Q: What does PET-OMat-S (machine-learned potential) give for fcc Ti ((110) plane strained biaxially by +3%)?
A: The volume is 17.8 Å³ per atom.
In experiments on unstrained Ti (P63/mmc), the volume is 17.64 Å³/atom (diffraction).

Task: estimate the PBE result for orthorhombic CsPbBr3 in Pnma, No. 62 ((001) plane strained biaxially by -2.4%).
Answer: volume 39.2 Å³ per atom
In experiments on unstrained CsPbBr3 (Pnma), the volume is 39.83 Å³/atom (diffraction).

Q: What does r2SCAN give for Sr2SnRuO6 in C2/m?
A: The magnetic moment is 0.20 μB per atom.

Task: estimate the PBEsol result for GaAl3As4 in Cm, No. 8.
Answer: lattice constant a 13.31 Å, lattice constant b 4.016 Å, lattice constant c 6.951 Å, density 4.087 g/cm³, mean distance to the nearest neighbour 2.457 Å and β of the conventional cell 100.1 °

Q: What does PBEsol give for FeCo3 in Cmmm?
A: The volume is 10.7 Å³ per atom.

Task: estimate the PBEsol result for Y4IrCuZn2 in R-3m.
Answer: density of states within about 0.2 eV of the Fermi level 0.553 states/eV per atom

Task: estimate the PBEsol result for SbTaP2I2 in P-6m2, No. 187 (at a pressure of 1 GPa).
Answer: density of states within about 0.2 eV of the Fermi level 0.422 states/eV per atom

Q: What does PBE give for AlGaNSb in Pc, No. 7 (ε_[001] = +0.5%, uniaxial)?
A: The volume is 18.7 Å³ per atom.

Q: What does SCAN give for Hf2SnO6 in P-3m1, No. 164?
A: The calculated band gap is 3.20 eV.

Q: What does r2SCAN give for Ba2CoVO6 in P-3m1, No. 164?
A: The largest spin moment on one atom is 0.000 μB.

Q: What does PBEsol give for Pb2ZrTiO6 in Amm2, No. 38?
A: The lattice constant a is 4.021 Å, the lattice constant b is 8.008 Å, the lattice constant c is 8.367 Å, the density is 8.006 g/cm³ and the mean distance to the nearest neighbour is 2.039 Å.

Q: What does LDA give for AgAlTe2 in I-42d?
A: The electron effective mass is 0.09 electron masses.